compound & symmetry & system & method & remark & computed VBM–CBM gap [eV] & experiment \\
\hline
3C-silicon carbide & - & +0.5% biaxial strain in the (001) plane & PBEsol+D3 & - & 1.15 & unstrained SiC (cubic 3C zincblende, F-43m): band gap 2.4 eV \\
ZnSe & R3m & +1.5% biaxial strain in the (0001) plane, other dimensions held & GGA-PBEsol & - & 1.11 & unstrained ZnSe (phase not stated): band gap 2.7 eV (300 K, direct; zincblende and wurtzite not distinguished) \\
ScInGeS & P3m1 & - & PBE+D3(BJ) & - & 0.00 & - \\
AlBN2 & P-6m2 & - & PBE0 & - & 4.27 & - \\
L12 Pt3In & Pm-3m & - & r²SCAN & - & 0.00 & band gap 0 eV (Cu3Au type, a metal, no gap) \\
NbMo3S4Se4 & P3m1 & +3% biaxial strain in the (0001) plane & GFN1-xTB (tight binding) & doubtful: it relaxed to a cell whose proportions differ from the given one's by over 8% & 0.00 & - \\
nickel monosilicide & Pmmn & - & RPBE & - & 0.00 & NiSi (Pnma): band gap 0 eV (a metal, no gap) \\
Fe5ZnO8 & F-43m & +1% uniaxial strain along [111], other dimensions held & GGA-PBEsol & not the ground state & 0.00 & - \\
SnSc2Te4 & R-3m & on the lattice of GeSc2Te4 & rev-vdW-DF2 & - & 0.23 & - \\
hexagonal cadmium selenide & - & +1.6% biaxial strain in the (0001) plane, other dimensions held & GLLB-SC & - & 1.45 & unstrained CdSe (hexagonal, P63mc): band gap 1.7 eV \\
InMnH3 & R3m & - & HSEsol & - & 0.00 & - \\
BaPbZr2O6 & Cm & - & mBJ & - & 4.30 & - \\
Cd5SSe2Te2 & R3m & -4.5% biaxial strain in the (0001) plane, other dimensions held & GGA-PBEsol & - & 0.00 & - \\
Al2SeTe2 & R-3m & - & LDA & - & 0.00 & - \\
NbWCo6 & P-6m2 & +2.4% biaxial strain in the (0001) plane, other dimensions held & GGA-PBE & - & 0.00 & - \\
Ba2SnTiO6 & P4/mmm & +3% shear strain between [100] and [001] & GGA-PBE & - & 2.06 & - \\